First-principles data

compound  symmetry  experiment  theory  remark  result
cubic LaAgAuIn  F-43m  -  DFT (r2SCAN)  -  lightness (L*) 82; a* (CIELAB colour) -1; CIELAB b* 29; C*_ab 29
Pd8Ga2Sb  C2/m  -  DFT (r2SCAN)  -  lightness (L*) 79; a* (CIELAB colour) 0.00; CIELAB b* 6; C*_ab 6
monoclinic Mg3Au4Ga2  C2/m  -  DFT (r2SCAN)  -  Au 5d orbital occupancy per atom 9.7; occupied Au 5d band center relative to the Fermi level -5.26 eV; Ga 4s orbital occupancy per atom 1.4; occupied Ga 4s band center relative to the Fermi level -6.55 eV; Ga 4p orbital occupancy per atom 2.6; occupied Ga 4p band center relative to the Fermi level -3.62 eV
tetragonal ScHf5Si4  P4/m  -  DFT (r2SCAN)  -  atomic volume 18.1 Å³ per atom
orthorhombic CaSn4  Cmcm  -  DFT (r2SCAN)  -  ε_2^inter(3 eV) 10; ε_2^inter(5 eV) 4.5
monoclinic Ba2Pu3O8  C2/m  -  DFT (r2SCAN)  -  electron effective mass along the b axis 15 m_e; c-axis electron effective mass 16 m_e
triclinic (C10H10N2)(C4O4)  P-1  -  r2SCAN+rVV10  -  m*_DOS (electrons) 14 m_e; conduction band effective density of states N_c at room temperature 1.3e+21 per cm³; energy difference between the first and second conduction bands 1.27 eV; hole effective mass m_p* 16 m_e; hole DOS mass m_dh 12 m_e; valence band effective density of states N_v at room temperature 1.1e+21 per cm³
monoclinic Pb3Se2Br2  C2/m  -  r2SCAN + spin-orbit coupling  -  VB spin splitting 0.00 meV; linear spin-splitting coefficient for holes 0.00 eV Å; spin splitting of the conduction band 0.00 meV; conduction-band spin-splitting constant α 0.00 eV Å
hexagonal YAgIn  P-6m2  -  DFT (r2SCAN)  -  modulus of elasticity in shear 37.1 GPa; Young's modulus of elasticity 94.9 GPa; Poisson's ratio σ 0.28; calculated density 7.32 g/cm3; bulk modulus 68.8 GPa; universal anisotropy index A^U 0.27
orthorhombic ScHf5Zr2  Fmm2  -  DFT (r2SCAN)  -  Hf–Hf nearest-neighbor distance 3.13 Å; shortest Hf–Zr bond length 3.14 Å; shortest Sc–Hf bond length 3.14 Å
monoclinic HfNbNiSi2  C2/m  -  DFT (r2SCAN)  metallic, and in good metals electrons carry most of the heat  ratio of bulk to shear moduli (K/G) 1.81; P-wave velocity V_P 6.23 km/s; transverse sound velocity 3.51 km/s; Debye sound velocity v_D 3.91 km/s; Debye temperature 474 K; glass limit of κ_lat 1.2 W m-1 K-1
rhombohedral Ge2O3  R-3  -  r2SCAN+rVV10  -  m_e* in the ab plane 1.0 m_e; c-axis electron effective mass 1.9 m_e
Sr2Ag4InBi3  P-4m2  -  r2SCAN+rVV10  -  ρλ product along the least favorable axis 111 ×10⁻¹⁶ Ω m²
Ag2AuZnGa  P21/m  -  DFT (r2SCAN)  -  ε_2^inter(3 eV) 9.3; ε_2^inter(5 eV) 3.8
orthorhombic SrMg5Si2  Immm  -  DFT (r2SCAN)  -  shortest Mg–Si bond length 2.72 Å; shortest Sr–Si bond length 3.37 Å
tetragonal YCuOSe  P4/nmm  band gap 2.58 eV (tetragonal layered LaCuOS-type, powder, diffuse reflectance), optical gap 2.58 eV (polycrystal, bulk sample)  hybrid DFT (HSE06)  -  calculated minimum direct band gap 2.43 eV; calculated electronic band gap E_g with SOC included 2.37 eV